Computed values

Q: What does PBEsol give for Nb4Cu3 [P6/mmm, #191]?
A: The mean density of states in a window of roughly ±0.2 eV centred on EF is 0.912 states/eV per atom, the isotropic shear modulus μ (Hill approximation) is 74.82 GPa, the E_Hill is 198.2 GPa, the C11 is 284.2 GPa, the C12 is 167.6 GPa and the C13 is 102.7 GPa.

Task: estimate the M11 result for Mg2CdO3 [P-6m2].
Answer: computed band gap Eg 8.18 eV

Q: What does r2SCAN give for Ga3Al2P4Sb [R3m, #160] (remark: doubtful)?
A: The electron effective mass m* is 0.21 m0.

Q: What does r²SCAN+D3(BJ) give for Sb2ZrO5 [Cmc21, #36] (remark: doubtful)?
A: The hole effective mass (harmonic mean over directions) is 1.425 m0.

Task: estimate the HSE06 result for WCu2 [I4/mmm] (on the lattice of TaCu2).
Answer: softest optical mode frequency at q = 0 (negative if unstable) 131.3 1/cm

Q: What does HSE06 give for FePtNi2N [P4/mmm, #123] (remark: not the ground state)?
A: The magnetic moment is 0.36 Bohr magnetons per atom.

Task: estimate the LDA result for Ru2W2CN [I-4m2, #119] (remark: doubtful: it includes the strain energy of another functional's geometry).
Answer: formation energy from the elements 0.10 eV atom⁻¹

Q: What does PET-OMAD-S+D3(BJ) (machine-learned potential) give for wurtzite GaAs [P63mc, #186] (under biaxial strain of +1.5% in the (11-20) plane) (remark: without LO-TO splitting)?
A: The highest phonon wavenumber at q = 0 (without LO–TO splitting) is 261 1/cm.
Measurements on GaAs (P63mc) find a highest zone-centre phonon of 267 cm⁻¹ (nanostructure, Raman scattering at room temperature).

Q: What does LDA give for Na2AgCl3 [Immm, #71]?
A: The computed band gap Eg is 2.17 eV.

Q: What does LDA give for ordered PbSe0.6Te0.4 [Immm, #71] (remark: doubtful: the gap is so narrow that the bands may be crossed or inverted)?
A: The computed Eg (direct) is 0.078 eV.

Task: estimate the HSE06 result for TiC [P-6m2, #187] (remark: without LO-TO splitting).
Answer: highest phonon wavenumber at q = 0 (without LO–TO splitting) 407 1/cm

Q: What does LDA give for kotulskite (PdTe) [P63/mmc, #194] (uniaxial strain ε = -0.75% along [0001]) (remark: doubtful)?
A: The average vF is 5.760 10⁵ m/s.